Computed values

ZnAl$_2$O$_4$ spinel (space group Fd$\bar{3}$m, No. 227); r2SCAN+U; bulk elastic modulus: 213 GPa; vs expt.: bulk modulus 211 GPa (polycrystal)
Ca$_{16}$VSi$_7$O$_{32}$ (space group P1, No. 1); r2SCAN; bulk elastic modulus: 108 GPa
C15 Laves phase BaPd2 (space group Fd-3m); r2SCAN; bulk elastic modulus: 82 GPa
CsSbO$_3$ (space group R$\bar{3}$, No. 148); r2SCAN+rVV10; bulk elastic modulus: 48 GPa
Hf36GaSn18P17 (space group P-3m1); r2SCAN; bulk elastic modulus: 120 GPa
TiTaSe$_4$ (space group P2/m, No. 10); r2SCAN+rVV10; bulk elastic modulus: 41 GPa
Ca$_{13}$Al$_{14}$ (space group C2/m, No. 12); r2SCAN; bulk elastic modulus: 43 GPa
KBa$_2$I$_5$ (space group P2$_1$/c, No. 14); r2SCAN+rVV10; bulk elastic modulus: 17 GPa